r2SCAN+rVV10 run on CsScTe2 (space group P63/mmc) finished: cell volume per atom = 35.4 Å³ per atom
r2SCAN+rVV10 run on Pb17BiTi6O36 (space group Pm) finished: cell volume per atom = 15.3 Å³ per atom
r²SCAN run on CsRh3O6 (space group Cmcm) finished: cell volume per atom = 16.9 Å³ per atom
r²SCAN run on Ir2ZrAl (space group P4/mmm) finished: cell volume per atom = 15.8 Å³ per atom
r2SCAN+rVV10 run on CsSbO3 (space group R-3) finished: cell volume per atom = 18.5 Å³ per atom
LDA run on Ni3Ru2Al6 (space group Immm) finished: cell volume per atom = 12.7 Å³ per atom
OFR2 run on Ni3IrAs3Se5 (space group P1) finished: cell volume per atom = 16.8 Å³ per atom
r²SCAN run on TbCu4Cd (space group F-43m) finished: cell volume per atom = 15.2 Å³ per atom
rev-vdW-DF2 run on Ta7PdSe (space group P4/nmm) finished: cell volume per atom = 17.9 Å³ per atom
r²SCAN run on Ta3Co16 (space group P6_3/m) finished: cell volume per atom = 11.7 Å³ per atom
r2SCAN+rVV10 run on CaBiMn2GaO8 (space group P2_1/m) finished: cell volume per atom = 11.9 Å³ per atom
HSE06+D3 run on CdGaPS (space group R3m) finished: cell volume per atom = 21.8 Å³ per atom
r²SCAN run on LaGa6 (space group P4/nbm) finished: cell volume per atom = 20.3 Å³ per atom
r²SCAN run on CaPtAl (space group Pnma) finished: cell volume per atom = 19.9 Å³ per atom; vs experiment: volume 19.82 Å³/atom (293 K, diffraction)
r²SCAN run on Li4CaO (space group P3m1) finished: cell volume per atom = 20.1 Å³ per atom
r²SCAN run on CaGa6 (space group P4/mmm) finished: cell volume per atom = 19.8 Å³ per atom
r2SCAN+rVV10 run on Mg14SnTe16 (space group Imm2) finished: cell volume per atom = 33.8 Å³ per atom
r²SCAN run on Ag2Nb3AsS6 (space group Amm2) finished: cell volume per atom = 19.2 Å³ per atom
r2SCAN+rVV10 run on ordered Sn0.75Ge0.25S2 (space group P2/m) finished: cell volume per atom = 22.3 Å³ per atom
HSE06 run on MgTiNi2Sb2 (space group I-42d) finished: cell volume per atom = 17.4 Å³ per atom
HSE06+D3 run on TlIn2O3(OH)3 (space group Pmn2_1) finished: cell volume per atom = 10.2 Å³ per atom
r2SCAN+rVV10 run on Ba3Bi2O (space group Cmcm) finished: cell volume per atom = 35.1 Å³ per atom
r²SCAN run on VWIn (space group P4/nmm) finished: cell volume per atom = 17.8 Å³ per atom
r²SCAN run on dipotassium tetratungstate (K2W4O13) (space group P-3) finished: cell volume per atom = 14.5 Å³ per atom